Task: estimate the PET-MAD-S 1.6 (machine-learned potential) result for SnPbCd₂Zn₄Te₈ (Pm) (-2.4% isotropic strain within the (010) plane).
Answer: atomic volume 31.8 Å³/atom

Q: What does DFT-PBEsol give for Hf₃Ti₂Ga₃ (P6₃/mcm) (+1.6% biaxial strain parallel to (0001), zero out-of-plane strain)?
A: The maximum site-projected spin moment is 0.164 μB, the energy relative to the unstrained structure is 9.812 meV atom⁻¹ and the mean biaxial stress (tension positive) is 5.188 GPa.

Task: estimate the DFT (LDA) result for TiSSe (R3m) (in the MoSSe lattice).
Answer: calculated electronic band gap 0.00 eV

Q: What does DFT (LDA) give for FeCoPtNi (Pmmm) (-1% isotropic strain within the (001) plane)?
A: The magnetic moment per atom is 1.32 Bohr magnetons per atom.
Experiment gives unstrained FeCoPtNi (alloy, Fm-3m) a saturation moment per atom of 1.452 μB (50 K, isothermal magnetization).

Task: estimate the PET-MAD-S 1.6 (machine-learned potential) result for ordered HgS₀.₇₅Te₀.₂₅ (Cm).
Answer: bulk modulus B 47 GPa

Task: estimate the DFT-PBE result for pyrite-type OsSe₂ (remark: without LO-TO splitting).
Answer: ω_max(Γ) 263 1/cm

Task: estimate the DFT-PBE result for ordered PbZr₀.₅Ti₀.₅O₃ (Fm-3m) (under 2.5 GPa pressure) (remark: doubtful: it includes the strain energy of another functional's geometry).
Answer: enthalpy difference with respect to the P4/mmm structure -19.43 meV atom⁻¹

Task: estimate the non-SCC DFTB (tight binding) result for SiO₂ (P6₂22) (+1.5% isotropic strain within the (0001) plane).
Answer: atomic volume 13.2 Å³/atom
In the lab, unstrained SiO2 (P6222) shows a volume of 13.23 Å³/atom (diffraction).

Q: What does SevenNet-l3i5+D3(BJ) (machine-learned potential) give for ordered Ga₀.₅Al₀.₅P (P3m1)?
A: The bulk modulus B is 87 GPa.

Q: What does DFT-r2SCAN give for Hf₃Au₄ (R-3)?
A: The E_form is -0.49 eV/atom.

Q: What does HSE03 give for CO₂ (P4₂/mnm)?
A: The calculated electronic band gap is 1.53 eV.

Task: estimate the DFT-PBE result for wurtzite MgO (P63mc) (+3% biaxial strain in the (11-20) plane, other dimensions held).
Answer: calculated electronic band gap 3.25 eV
In experiments on unstrained MgO (rock salt, Fm-3m), the band gap is 7.83 eV.

Task: estimate the DFT-PBE result for Pt₆Ge₂Si (P-6).
Answer: atomic volume 15.6 Å³/atom

Task: estimate the DFT-PBEsol result for HfSn3O8 (P2).
Answer: atomic volume 12.0 Å³/atom

Q: What does PET-OMat-S (machine-learned potential) give for Sc6Y2CN (Fm-3m)?
A: The wavenumber of the lowest-lying optical phonon at the Brillouin zone centre (negative if imaginary) is 68.10 1/cm.

Q: What does revPBE give for W₂BSi (P-6m2)?
A: The atomic volume is 13.3 Å³/atom.